Task: estimate the DFT (LDA) result for Na3Bi2 (C2/c, monoclinic) (uniaxial strain ∥ [100]: +1.2%) (remark: doubtful).
Answer: density of states within about 0.2 eV of the Fermi level 0.280 states/eV per atom

Task: estimate the DFT (LDA) result for Li2HgSi2O6 (R-3, rhombohedral).
Answer: mean electron mass 0.42 electron masses

Q: What does DFT (LDA) give for a free-standing 2D crystal of CdSe?
A: The electron affinity is 4.92 eV.

Task: estimate the MACE-MPA-0 (machine-learned potential) result for PbSrZr2O6 (Amm2, orthorhombic) (remark: without LO-TO splitting).
Answer: top optical phonon 731 cm⁻¹

Task: estimate the DFT-PBE result for Li2TaVO6 (R3, rhombohedral) (uniaxial strain ∥ [0001]: +2%).
Answer: hole mass (harmonic mean over directions) 2.197 m_e, energy relative to the unstrained cell 2.254 meV/atom and uniaxial stress, positive in tension 3.653 GPa

Task: estimate the WC result for LaRu2As2 (I4/mmm, tetragonal).
Answer: density of states within about 0.2 eV of the Fermi level 0.537 states/eV per atom

Q: What does DFT-PBEsol give for MgZnSe2 (R3m, rhombohedral) (uniaxial strain ∥ [0001]: -1.5%)?
A: The lowest optical phonon at the zone centre (negative if imaginary) is 51.43 cm⁻¹.

Q: What does DFT-PBE give for BeCdSi2P4 (I-4, tetragonal) (pressure: 16 GPa)?
A: The lattice constant a is 5.139 Å, the lattice constant c is 10.06 Å, the density is 3.768 g/cm³, the mean distance to the nearest neighbour is 2.152 Å, the shortest distance from P to its first shell of neighbours is 2.087 Å and the longest distance from P to its first shell of neighbours is 2.406 Å.

Q: What does DFT (LDA) give for VSeTe (P-3m1, trigonal)?
A: The net moment is 0.27 μB per atom.

Q: What does DFT-PBE give for InGa2AlO6 (R3, rhombohedral) (R3-type order, 46% pairs of dissimilar atoms)?
A: The energy of formation is -1.99 eV per atom.

Q: What does DFT-PBE give for SrFe2ZrO6 (R32, rhombohedral) (remark: doubtful)?
A: The mean electron mass is 6.75 electron masses.

Task: estimate the MACE-MPA-0 (machine-learned potential) result for GaI3O9 (P63).
Answer: volume 15.4 Å³ per atom
Measurements on it find a volume of 14.56 Å³/atom (290 K, diffraction).

Task: estimate the PBE0@PBE result for Tl2TeCl6 (Fm-3m, cubic) (uniaxial strain ∥ [001]: -1%).
Answer: calculated band gap 3.65 eV

Q: What does PW91 give for Pt3Fe (P4/mmm, tetragonal) ((001) in-plane biaxial strain of +3.6%)?
A: The net moment is 0.00 μB per atom.
Measurements on unstrained Pt3Fe (disordered, Fm-3m) find a saturation moment per atom of 1 μB (disordered by plastic deformation, 24.9 at.% Fe).

Task: estimate the DFT-PBEsol result for a free-standing 2D crystal of WTe2.
Answer: ionization potential 4.71 eV

Q: What does DFT-PBE give for TiV3O8 (Immm)?
A: The net moment is 0.25 μB per atom.

Task: estimate the MACE-MPA-0 (machine-learned potential) result for In5Al2P2As5 (R3m, rhombohedral) (uniaxial strain ∥ [0001]: -1%).
Answer: energy relative to the unstrained cell 0.792 meV/atom and uniaxial stress, positive in tension -0.944 GPa

Task: estimate the DFT-PBE result for chalcopyrite AgAlSe2 (pressure: 1.5 GPa).
Answer: calculated band gap 1.18 eV
When AgAlSe2 (I-42d) at ambient pressure is measured, the band gap is 2.55 eV.

Q: What does PET-MAD-S 1.6+D3(BJ) (machine-learned potential) give for BiSbSeTe2 (Cm, monoclinic) (remark: without LO-TO splitting)?
A: The top optical phonon is 191 cm⁻¹.

Q: What does rev-vdW-DF2 give for Ge4Se3Te (Pm)?
A: The mean electron mass is 0.23 electron masses.

Task: estimate the rev-vdW-DF2 result for SbBP2 (P-3m1, trigonal) (remark: without LO-TO splitting).
Answer: top optical phonon 781 cm⁻¹

Q: What does DFT-r2SCAN give for Ba2CaTi3O9 (Cmmm, orthorhombic)?
A: The volume is 12.3 Å³ per atom.

Task: estimate the TASK result for GaB2N2P (P3m1) (at 10 GPa).
Answer: mean electron mass 0.38 electron masses

Task: estimate the DFT-r2SCAN result for Ge5SiN8 (R-3m) (-1.2% uniaxial strain along [1-100]) (remark: doubtful).
Answer: hole mass (harmonic mean over directions) 0.768 m_e